[PBEsol] NiPd (space group P3m1): atomic volume = 12.7 A^3/atom
[r2SCAN] HfIn2MnS6Ti (space group C2): atomic volume = 22.8 A^3/atom
[HSE06] CaMg2S3 (space group Immm): atomic volume = 19.4 A^3/atom
[PBEsol] Ta2WMo3N4 (space group P4mm): atomic volume = 11.3 A^3/atom
[PET-OMat-S (machine-learned potential)] Co3Mo (space group Pmmn): atomic volume = 11.5 A^3/atom; vs expt.: Co3Mo (P63/mmc): volume 11.69 Å³/atom (diffraction)
[PBEsol] Ba2MnCrP4O14 (space group P1): atomic volume = 13.2 A^3/atom
[HSE06] Cd3Hg2Se2Te3 (space group Cm): atomic volume = 32.8 A^3/atom
[PET-OMat-S (machine-learned potential)] CoNiCu6 (space group R3m): atomic volume = 11.5 A^3/atom
[PET-OMat-S (machine-learned potential)] Ga4AlAs3Sb2 (space group R3m): atomic volume = 26.3 A^3/atom
[MACE-MPA-0 (machine-learned potential)] MnPbSn (space group Ima2): atomic volume = 22.6 A^3/atom
[r2SCAN] Ca3Cu2Sb2Sr (space group P-4m2): atomic volume = 26.7 A^3/atom
[HSE06] GdSbO4 (space group P2/c): atomic volume = 13.0 A^3/atom
[PBEsol] LaPSb5Y5 (space group Cm): atomic volume = 28.2 A^3/atom
[PBEsol] KP (space group P212121): atomic volume = 27.3 A^3/atom; vs expt.: volume 27.59 Å³/atom (diffraction)
[PET-OMAD-S+D3(BJ) (machine-learned potential)] Cd3S3TeZn (space group P3m1): atomic volume = 24.6 A^3/atom
[HSE06] TiNiAl5 (space group Cm): atomic volume = 15.3 A^3/atom
[PBEsol] MnPd3Zn4 (space group P4/mmm): atomic volume = 13.5 A^3/atom
[r²SCAN+rVV10] YAuO (space group P4/nmm): atomic volume = 17.5 A^3/atom
[PET-OMat-S (machine-learned potential)] H2Sr2Te (space group C2/m): atomic volume = 22.8 A^3/atom
[PBEsol] CoMg4NiSc4 (space group Cmmm): atomic volume = 19.6 A^3/atom
[SevenNet-0 (machine-learned potential)] AgAu5 (space group P-62m): atomic volume = 18.1 A^3/atom
[r2SCAN] BaAl2Po4 (space group I422): atomic volume = 38.6 A^3/atom
[rMS-RPBEl] SrAgAl6 (space group P4/mmm): atomic volume = 21.1 A^3/atom
[PBEsol] Al4Au3Ca2In (space group P-4m2): atomic volume = 20.4 A^3/atom
[CHGNet 0.3.0 (machine-learned potential)] CoF6K2 (space group Fm-3m): atomic volume = 15.8 A^3/atom
[MACE-MPA-0 (machine-learned potential)] As2Ba3Cu2O2Sr (space group Pm): atomic volume = 23.9 A^3/atom
[PBEsol] AsGa6P5 (space group C2): atomic volume = 20.5 A^3/atom
[rVV10] Pt3TeS2Se3 (space group Cm): atomic volume = 21.8 A^3/atom
[EAM (force field)] Pd3Cu2 (space group I4/mmm): atomic volume = 13.7 A^3/atom
[PET-OMat-S (machine-learned potential)] Ge4Ni3Pt (space group Pm): atomic volume = 14.5 A^3/atom
[PBEsol] Al8As3P5 (space group Pm): atomic volume = 21.3 A^3/atom
[PBEsol] Ag3Sn4 (space group C2/m): atomic volume = 22.7 A^3/atom